Calculated properties

Compound & Symmetry & measured & Method & Result \\
\hline
BaRh2AsP & Cmcm & - & r2SCAN & principal EFG component V$_{zz}$ at the As site -3.82 ×10²¹ V/m²; As quadrupolar asymmetry parameter η$_{Q}$ 0.22; magnitude of the As quadrupole coupling constant 28.7 MHz; highest pure quadrupole resonance frequency of arsenic 14.5 MHz; principal EFG component V$_{zz}$ at the P site -2.62 ×10²¹ V/m²; P quadrupolar asymmetry parameter η$_{Q}$ 0.03 \\
Y3VPt12 & P4/mmm & - & r2SCAN & d ln M/d ln V 2.85; inverse volume compressibility 198 GPa \\
triclinic Nb$_{2}$OTe$_{4}$Cl$_{10}$ & P-1, No. 2 & - & r²SCAN+rVV10 & electron mass in a direction 14° away from the perpendicular to the b–c plane 0.96 m0; electron effective mass m$_{e}$* (25° off the b-axis) 1.9 m0; electron effective mass m$_{e}$* at 16° from c 3.4 m0 \\
RbMg(CO3)F & P-62m & - & r²SCAN shifted to the HSE06 gap & n$_{o}$(589 nm) 1.59; refractive index for 589 nm light polarised parallel to the c-axis 1.46 \\
tetragonal Mg$_{2}$CuZn & P4/mmm, No. 123 & - & r2SCAN & real permittivity ε′ at 633 nm -33; ε$_{2}$ at 633 nm 15 \\
Rb₂US₄ & #139 & - & r²SCAN+rVV10 & energy separation between the two highest valence bands 0.06 eV \\
K2Cd2F7 & Cmmm & - & r2SCAN & saturation magnetisation μ_0M_s 0.066 T; Fermi-level spin polarization -100 % \\
rhombohedral Ca$_{3}$HfNb$_{3}$N$_{8}$ & R-3m, No. 166 & - & r2SCAN & real permittivity ε′ at 633 nm 9.8; ε$_{2}$ at 633 nm 0.87 \\
trigonal La$_{7}$Y$_{2}$ & P-31m, No. 162 & - & r2SCAN & intraband plasma frequency 2.58 eV; RMS Fermi velocity 2.93 ×10⁵ m/s; ρ$_{0}$ × λ 24.1 ×10⁻¹⁶ Ω m²; lowest plasma frequency ω$_{p}$ 2.56 eV; largest intraband plasma frequency 2.59 eV; figure of merit ρλ along the optimal transport axis 24.0 ×10⁻¹⁶ Ω m² \\
orthorhombic MnGeOS & Pbca, No. 61 & - & r2SCAN & magnitude of the Ge quadrupole coupling constant 65.5 MHz; highest pure quadrupole resonance frequency of germanium 10.8 MHz; principal EFG component V$_{zz}$ at the O site -8.74 ×10²¹ V/m²; O quadrupolar asymmetry parameter η$_{Q}$ 0.79; magnitude of the O quadrupole coupling constant 5.41 MHz; highest pure quadrupole resonance frequency of oxygen 1.48 MHz \\
rhombohedral ordered RaTe$_{0.5}$S$_{0.5}$ & R-3m, No. 166 & - & r²SCAN+rVV10 & formation energy per atom -2.11 eV atom⁻¹ \\
monoclinic Zr$_{2}$Pd$_{3}$Au$_{4}$ & C2/m, No. 12 & - & r2SCAN & ⟨q$_{Bader}$⟩(Zr) 1.86 e; ⟨q$_{Bader}$⟩(Pd) -0.43 e; ⟨q$_{Bader}$⟩(Au) -0.61 e \\
CaSc2S4 & Fd-3m & CaSc2S4 (Pnma): volume 20.63 Å³/atom (diffraction) & r2SCAN & volume 23.9 A^3/atom \\
Sr2MnGe2OS6 & P-421m & density 3.45 g/cm³ (tetragonal, calculated from lattice parameters, X-ray) & r2SCAN & elastic shear modulus 20.4 GPa; Young modulus 53.3 GPa; Poisson coefficient 0.31; mass density 3.43 g/cc; inverse volume compressibility 46.0 GPa; universal anisotropy 0.19 \\
La3PdN & Pnma & - & r2SCAN & electron occupation of the 2p subshell per nitrogen atom 3.9; occupied N 2p band centre relative to E$_{F}$ -2.88 eV \\
MgRh2Bi & P4/mmm & - & r2SCAN & intraband plasma frequency 5.63 eV; RMS Fermi velocity 8.13 ×10⁵ m/s; ρ$_{0}$ × λ 13.5 ×10⁻¹⁶ Ω m²; lowest plasma frequency ω$_{p}$ 4.47 eV; largest intraband plasma frequency 7.41 eV; figure of merit ρλ along the optimal transport axis 7.87 ×10⁻¹⁶ Ω m² \\